Calculated properties

At the r2SCAN meta-GGA level, neutral In on the Ga site (InGa) in CuAu-I ordered In₀.₅Ga₀.₅As (vs. pure elements, 32 atoms/cell) shows a formation energy of 0.1 eV.
According to LDA+SOC, a two-dimensional structure of PtS₂ (P3̄m1) (thickness 1 layer) has an ionization potential of 6.5 eV.
At the DFT (PBEsol) level, a neutral N monovacancy (VN) (site 3 of 4) in Hf₄ZrCN₄ (Cm) (calculated in a cell of 30 atoms) shows an average DOS within approximately ±0.4 eV of the Fermi level of 0.289 states/eV per atom.
According to DFT (PBEsol), neutral Te on the S site (TeS) in a sheet of Ga₆Te₃SeS₂ (calculated in a cell of 36 atoms) has a thickness excluding van der Waals radii of 5.201 angstrom, a mean outward NN displacement Δr around the defect of 0.102 angstrom and a largest displacement magnitude among host-lattice atoms of 0.126 angstrom.
At the DFT-LDA level, the (0001) surface of Cu3Sn (P63/mmc) (8.4 Å film) shows a calculated electronic band gap of 0.0 eV. Experimentally, bulk Cu3Sn (phase not stated) has a band gap of 0 eV (a metal, no gap).
At the DFT (PBE) level, the (100) surface plane of Cu₃In₂AlO₆ (C2/m) (21.4-Å-thick slab) shows a calculated direct band gap of 0.178 eV.
At the r2SCAN meta-GGA level, the (10-10) surface of AgCu2 (P-3m1) (9.3 Å film) (remark: doubtful: the k-mesh, or the interpolation on it, may be too coarse) shows an average DOS within approximately ±0.2 eV of the Fermi level of 0.319 states/eV per atom.
According to PET-OMat-S (machine-learned potential), Mo has a cell volume per atom of 16 Å³ per atom. Experimentally, it has a volume of 15.58 Å³/atom (diffraction).